When C40 chromium disilicide (at a pressure of 3 GPa) is calculated with HSE, the computed E_gap is 1.2 eV. When CrSi2 (P6222) at ambient pressure is measured, the band gap is 0.3 eV (approximate value).
We ran revTPSS on Al9Nb3Ti4 (P4/mmm, no. 123) and found that its density of states N(E) averaged over approximately EF ± 0.4 eV is 0.620 states/eV per atom.
We ran GGA-PBE on Zn3STe2 (I-4m2, no. 119) and found that its lattice constant a is 4.213 angstrom, its cell parameter along the c axis is 17.70 angstrom, its volumetric mass density is 5.109 g/cm3 and its avg. NN distance rNN is 2.542 angstrom.
We ran GGA-PBEsol on NaYO2 (sodium yttrium oxide) (R-3m, no. 166) and found that its formation energy is -2.9 eV per atom.
We ran GGA-PBEsol on cubic CsSnI3 (Pm-3m) (-2.4% biaxial strain in the (111) plane, other dimensions held) and found that its avg. NN distance rNN is 3.274 angstrom, its minimum distance from Cs to its nearest neighbors is 4.250 angstrom and its largest Cs–ligand distance in the first coordination shell is 4.320 angstrom.
We ran r²SCAN+rVV10 on Sn2Pt (P-3m1, no. 164) and found that its density of states N(E) averaged over approximately EF ± 0.2 eV is 0.450 states/eV per atom and its ⟨vF⟩ is 10.24 10⁵ m/s.
When SnSi (Pmma) (-3% biaxial strain in the (010) plane) is calculated with RPBE, the computed E_gap is 0.0 eV.
When SnSi3 (P-4m2, no. 115) (in the GeSi3 lattice) is calculated with MACE-MPA-0 (machine-learned potential), the modulus of rigidity (Hill average) is 21.69 GPa, the polycrystalline Young's modulus (Hill) is 61.57 GPa, the elastic constant C11 is 165.3 GPa, the elastic constant C12 is 95.95 GPa, the elastic constant C13 is 118.2 GPa and the elastic constant C33 is 151.0 GPa.
When RuHfBa2O6 (Fm-3m, no. 225) (+1.5% [001] uniaxial strain, lateral dimensions fixed) is calculated with r²SCAN, the density of states N(E) averaged over approximately EF ± 0.2 eV is 0.293 states/eV per atom, the spin polarization near the Fermi level is -100 %, the largest local spin magnetic moment μ_spin is 1.432 μB, the strain energy per atom is 2.882 meV per atom and the applied uniaxial stress (σ > 0 for tension) is 4.707 GPa.
We ran GGA-PBEsol on TiCuW2 (R3m) and found that its (ρλ)_c is 15.65 10⁻¹⁶ Ω m².
When a two-dimensional crystal of ZrSe2 (zirconium diselenide) is calculated with r²SCAN, the computed Eg^dir is 1.457 eV.
We ran r²SCAN on AlRu2W (Fm-3m, no. 225) and found that its density of states N(E) averaged over approximately EF ± 0.2 eV is 1.006 states/eV per atom and its ⟨vF⟩ is 2.531 10⁵ m/s.
We ran GGA-PBE on Cr3B4 (Immm, no. 71) (+1% equibiaxial strain in (001)) and found that its density of states N(E) averaged over approximately EF ± 0.2 eV is 0.704 states/eV per atom, its strain energy per atom is 3.074 meV per atom and its mean in-plane stress σ∥ (positive = tensile) is 6.025 GPa.
We ran PBE+D3(BJ) on NbSnS3Se (P3m1) and found that its density of states N(E) averaged over approximately EF ± 0.2 eV is 0.505 states/eV per atom, its Drude plasma energy ħω_p averaged over directions is 2.490 eV, its unscreened plasma energy in the basal plane is 2.854 eV, its c-axis unscreened plasma energy is 1.519 eV, its direction-averaged ρλ is 25.94 10⁻¹⁶ Ω m² and its product of resistivity and electron mean free path in the ab plane is 19.75 10⁻¹⁶ Ω m².
We ran SevenNet-l3i5 (machine-learned potential) on HfCaO2S (P4/mmm, no. 123) (at a pressure of 3 GPa) and found that its compression modulus is 125 GPa.
We ran GFN1-xTB (tight binding) on C5Si7 (Cm, no. 8) and found that its volume is 13 Å3/atom.
We ran GGA-PBEsol on NaBi (P4/mmm) (at 0.5 GPa) and found that its frequency of the lowest Γ-point optical mode (negative values denote imaginary frequencies) is 106.6 1/cm.
We ran GGA-PBE on PbCoNa2O4 (C2/m, no. 12) and found that its largest local spin magnetic moment μ_spin is 2.608 μB.
When In (indium) (I4/mmm, no. 139) is calculated with DFT-LDA, the density of states N(E) averaged over approximately EF ± 0.2 eV is 0.464 states/eV per atom and the ⟨vF⟩ is 14.11 10⁵ m/s.
We ran GGA-PBEsol on NiIrSi2 (Pmm2, no. 25) (+2% equibiaxial strain in (001)) and found that its largest Ni–ligand distance in the first coordination shell is 2.964 angstrom and its lattice strain perpendicular to the (001) planes is -1.395 %.
When SnSi7C8 (R3m, no. 160) (+2% equibiaxial strain in (0001)) is calculated with GGA-PBE, the lattice strain perpendicular to the (0001) planes is -0.419 %.
We ran GGA-PBEsol on GaAl3N4 (Pm-3m, no. 221) (at a pressure of 6 GPa) and found that its computed E_gap is 2.0 eV. Experiment gives Al0.75Ga0.25N (alloy, wurtzite, P63mc) a band gap of 5.25 eV (film, 300 K, deep-UV photoluminescence).
We ran GGA-PBEsol on AlCu (P4/mmm, no. 123) (in the TiAl lattice) and found that its density of states N(E) averaged over approximately EF ± 0.2 eV is 0.424 states/eV per atom.
We ran GGA-PBEsol on GaAlLa2O6 (R-3, no. 148) (at a pressure of 20 GPa) (remark: doubtful) and found that its directional harmonic mean hole mass ⟨1/mh*⟩⁻¹ is 1.154 m_e.